DFT results

HSE06@PBE run on ordered GaTe0.5Se0.5 (P63mc, #186), sheet, 1 layer (remark: doubtful) finished: VBM depth below vacuum = 5.48 eV
GGA-PBEsol run on ordered Zr0.5Ti0.5O2 (Pmn21, #31), (1 0 0) surface plane, 7.9 Å film finished: calculated band-gap energy = 3.72 eV; vs experimental value: bulk Zr0.5Ti0.5O2 (alloy, Pbcn): band gap 3.65 eV (diffuse reflectance at room temperature)
PBE+D3(BJ) run on LaAlO3 (Imma), Sn substituting for Al, 1 in 8 (remark: doubtful: it includes the strain energy of another functional's geometry) finished: substitution energy = 7.95 eV
PET-OMat-S (machine-learned potential) run on GaAlPSb (P3m1, #156), (11-20) surface plane, 6.1 Å film finished: E_surf = 0.45 J m⁻²
r²SCAN run on Hf2CN (P2/m, #10), neutral Hf vacancy (V(Hf)) (site 4 of 4), 24-atom cell, from the pure elements finished: formation energy E_f = 6.00 eV
GGA-PBEsol run on PdNiSi (P31m, #157), Zn-for-Si substitution (Zn(Si)) (next to 6 Ni and 3 Pd), 1 in 9 finished: N(E) within ~0.4 eV of EF = 0.373 states/eV per atom
r²SCAN run on In2Ga6P6SbAs (P1, #1) finished: average distance from Sb to its 4 nearest neighbors = 2.593 Å
GGA-PBE run on w-BN (P63mc), (10-10) surface, 13.2 Å film finished: electron affinity χ = 2.60 eV; vs experimental value: BN (cubic, F-43m): electron affinity -0.3 eV
GGA-PBE run on C15 ZrV2, Ta-for-vanadium substitution (Ta(V)), 6.25% Ta finished: N(E) within ~0.4 eV of EF = 1.778 states/eV per atom
LDA run on sulvanite-type copper tantalum sulfide, Bi-for-S substitution (Bi(S)), 1 in 16 finished: calculated widest DOS gap near the Fermi level EF = 1.385 eV, calculated energy of the lowest unoccupied state relative to the highest occupied state = 0.000 eV; vs experimental value: undoped Cu3TaS4 (P-43m): optical gap 2.7 eV (at an unstated temperature, by optical absorption)
LDA run on TiWGe2Si2 (C2, #5), (1 0 0) surface plane, 8.3 Å film finished: N(E) within ~0.2 eV of EF = 0.557 states/eV per atom
vdW-DF-cx run on ZrTiCS (R3m), (11-20) surface, 10.0 Å film (remark: doubtful: it includes the strain energy of another functional's geometry) finished: E_surf = 2.42 J m⁻²